Calculated properties

formula	symmetry	case	functional	result	experiment
Cd7S6Se	R3m, no. 160	-	BEEF-vdW	formation energy -0.68 eV atom⁻¹	-
In2SbAlP3As	Pm	-	DFT-r2SCAN	formation energy -0.21 eV atom⁻¹	-
GeS2	I-42d	-	PBEsol on HSE06 bands + SOC	isotropic average of the electron mobility at T = 300 K 15.87 cm² V⁻¹ s⁻¹; electron mobility in the ab plane at 300 K 13.36 cm² V⁻¹ s⁻¹; c-axis electron mobility at 300 K 20.90 cm² V⁻¹ s⁻¹; μ_p at 300 K (isotropic average) 31.56 cm² V⁻¹ s⁻¹; μ_h,ab (300 K) 27.04 cm² V⁻¹ s⁻¹; μ_h along c at 300 K 40.59 cm² V⁻¹ s⁻¹	-
InAlPSb	Pmm2, no. 25	-	DFT (LDA)	calculated direct band gap 0.161 eV	-
MgNb2Ir3	P4/mmm, no. 123	-	r²SCAN+D3(BJ)-ATM	formation energy -0.55 eV atom⁻¹	-
Heusler NbRu2Ga	-	-	TM	electronic density of states near the Fermi level (within about 0.2 eV) 0.063 states/eV per atom	-
AgNCO	Cmcm, no. 63	+1% biaxial strain in the (100) plane	r²SCAN+D3(BJ)	cell length a 3.594 angstrom; b lattice parameter 11.03 angstrom; unit-cell edge length c 5.881 angstrom; ρ 4.270 g cm⁻³; average distance from each atom to its closest neighbor 1.433 angstrom; distance from oxygen to the closest atom in its first coordination shell 1.229 angstrom	AgNCO (Cmcm): a = 3.88, b = 10.752, c = 5.804 Å (crystal structure redetermination, on the paper's own axes); unstrained AgNCO (orthorhombic, Cmcm): density = 4.107 g/cm³ (single crystal, X-ray density, X-ray diffraction)
MgIn2SeS3	P1, no. 1	+3.6% uniaxial strain along [100], other dimensions held	DFT-PBEsol	total (electronic + ionic) dielectric constant 9.0	-
LuPd2Si2	I4/mmm, no. 139	-	DFT-r2SCAN	ρλ along the c-axis 7.446 10⁻¹⁶ Ω m²	-
SrAl4S7	C2/c, no. 15	+2% uniaxial strain along [010], other dimensions held	DD-RSH-CAM	calculated direct band gap 4.684 eV	-
ordered MgS0.5Se0.5	R-3m, no. 166	+1% biaxial strain in the (0001) plane, other dimensions held	DFT-PBEsol	wavenumber of the lowest-lying optical phonon at the Brillouin zone centre (negative if imaginary) 129.5 1/cm	-
Y2NO	C2/m, no. 12	-	DFT-r2SCAN	cell length a 5.922 angstrom; b lattice parameter 3.421 angstrom; unit-cell edge length c 5.945 angstrom; ρ 6.074 g cm⁻³; average distance from each atom to its closest neighbor 2.406 angstrom; mean N–neighbor distance (6 nearest neighbors) 2.391 angstrom	-